Computed values

| Compound | Space group | System | experiment | Theory | Remark | Result |
|---|---|---|---|---|---|---|
| TaNbMo | P3m1 | - | - | AM05 | - | volume per atom 17 Å³ per atom |
| HfTi2N3 | I4/mmm | - | - | PET-OMAD-S (machine-learned potential) | - | incompressibility 249 GPa |
| ScYAlN3 | P3m1 | - | - | MACE-MPA-0 (machine-learned potential) | - | Hill shear modulus 107.6 GPa; VRH Young's modulus 269.5 GPa; C11 333.5 GPa; C12 127.0 GPa; C13 81.44 GPa; C33 382.5 GPa |
| LaCu2 | P6/mmm | P = 2.5 GPa | - | PBEsol | - | bulk resistivity × MFP, basal plane 9.304 10⁻¹⁶ Ω m²; c-axis resistivity scaling figure of merit (ρ_0λ) 15.38 10⁻¹⁶ Ω m² |
| ordered Ge0.25Si0.75 | P3m1 | -1% strain applied along the [0001] axis | - | GFN1-xTB (tight binding) | - | volume per atom 22 Å³ per atom |
| NbW2 | I4/mmm | - | - | LDA | - | wavenumber of the lowest-lying optical phonon at the Brillouin zone centre (negative if imaginary) 155.1 cm^-1 |
| Ti2AgAl | I4/mmm | - | - | PET-OMat-S (machine-learned potential) | without LO-TO splitting | top zone-centre optical mode 302 cm^-1 |
| BPSe4 | I-4 | - | - | PBEsol | - | elastic Debye temperature θ_D 250.7 K |
| CaNi2Si2 | I4/mmm | using the LaNi2Si2 cell parameters | - | PBEsol | - | electrical resistivity at 300 K 16 μΩ·cm |
| W2BSi | P-6m2 | - | - | r2SCAN | without LO-TO splitting | top zone-centre optical mode 689 cm^-1 |
| ordered In0.5Al0.5P0.5As0.5 | Pmm2 | - | - | GW (G0W0@PBEsol) | - | computed E_g (direct) 1.718 eV |
| Al3Pb | Pm-3m | - | - | rSCAN | - | volume per atom 21 Å³ per atom |
| rock-salt strontium sulfide | - | +1.2% (001) biaxial strain | unstrained SrS (face-centred cubic, Fm-3m): band gap 4.3 eV | GW (G0W0@LDA) | - | computed E_gap 4.1 eV |
| VAl3 | I4/mmm | on the lattice of TaAl3 | - | LDA | - | DOS near E_F (about ±0.2 eV) 0.240 states/eV per atom; mean magnitude of the group velocity on the Fermi surface 2.002 10⁵ m/s |
| cubic magnesium stannide | - | (001) plane strained biaxially by +2%, remaining dimensions unchanged | - | PET-OMat-S (machine-learned potential) | - | wavenumber of the lowest-lying optical phonon at the Brillouin zone centre (negative if imaginary) 160.9 cm^-1 |
| NbRu2Al | Fm-3m | - | a = 6.135 Å (diffraction) | PBEsol | - | cell length a 6.123 Å; calculated density 9.316 g/cm^3; mean NN distance 2.651 Å |
| L11 NiCu | R-3m | - | - | optB88-vdW | doubtful | DOS near E_F (about ±0.2 eV) 0.863 states/eV per atom |
| cuprite (cuprous oxide) | - | -0.5% (001) biaxial strain | unstrained Cu2O (Pn-3m): volume 12.96 Å³/atom (diffraction) | PET-OMAD-S+D3(BJ) (machine-learned potential) | - | volume per atom 12 Å³ per atom |
| cubic barium fluoride | Fm-3m | P = 2.5 GPa | BaF2 (Fm-3m) at ambient pressure: band gap 10.6 eV (probably a direct gap, at 298 K, by two-photon absorption) | PBE | - | computed E_gap 6.8 eV |
| L12 ScGa3 | - | - | - | PET-OMAD-S (machine-learned potential) | - | wavenumber of the lowest-lying optical phonon at the Brillouin zone centre (negative if imaginary) 124.0 cm^-1 |
| CsCl-type LaCd | - | P = 2 GPa | - | PET-OMAD-S (machine-learned potential) | - | C11 43.60 GPa; C12 59.18 GPa; C44 28.36 GPa |
| CaCu2Sb2 | P-3m1 | - | - | PET-OMat-S (machine-learned potential) | doubtful: the cell is unstable against strain in DFT | C11 111.2 GPa; C12 56.97 GPa; C13 33.94 GPa; C33 56.13 GPa; C44 -18.97 GPa |
| LaPd2 | P6/mmm | - | - | PBEsol | - | DOS near E_F (about ±0.2 eV) 0.612 states/eV per atom; mean magnitude of the group velocity on the Fermi surface 4.149 10⁵ m/s; direction-averaged Drude plasma frequency 3.993 eV; basal-plane Drude plasma energy ħω_p 4.214 eV; bare c-axis plasma frequency ω_p,c 3.510 eV; ρ × λ (directional average) 15.44 10⁻¹⁶ Ω m² |
| VZr2CN2 | P3m1 | on the lattice of HfZr2CN2 | - | PBEsol | - | computed E_gap 0.0 eV |
| AgCuPt | F-43m | - | - | r2SCAN | - | volume per atom 17 Å³ per atom |
| rock-salt scandium monoselenide | Fm-3m | - | - | MACE-MPA-0 (machine-learned potential) | - | Hill shear modulus 38.41 GPa; VRH Young's modulus 97.94 GPa; C11 187.2 GPa; C12 15.12 GPa; C44 20.85 GPa; Poisson's ratio ν_H in the Hill approximation 0.275 |
| CsCl-type LaTl | Pm-3m | - | - | PBEsol | - | DOS near E_F (about ±0.2 eV) 0.913 states/eV per atom; mean magnitude of the group velocity on the Fermi surface 2.777 10⁵ m/s; Hill shear modulus 16.13 GPa; VRH Young's modulus 44.05 GPa; C11 62.43 GPa; C12 50.41 GPa |
| AlBP2 | P3m1 | +3% uniaxial strain along [1-100] | - | LDA | - | volume per atom 16 Å³ per atom |
| Ga3P2As | P3m1 | - | - | PET-OMAD-S (machine-learned potential) | - | volume per atom 21 Å³ per atom |
| chalcopyrite lithium gallium telluride | - | P = 1 GPa | - | PBEsol | - | elastic Debye temperature θ_D 174.8 K |
| W3Ag | Pm-3m | - | - | PET-MAD-S 1.6 (machine-learned potential) | - | enthalpy of formation 0.7 eV atom⁻¹ |
| Zn2SeTe | P-4m2 | -1.2% biaxial strain in the (001) plane | - | PBEsol | - | Hill shear modulus 25.91 GPa; VRH Young's modulus 67.99 GPa; C11 103.1 GPa; C12 29.28 GPa; C13 48.29 GPa |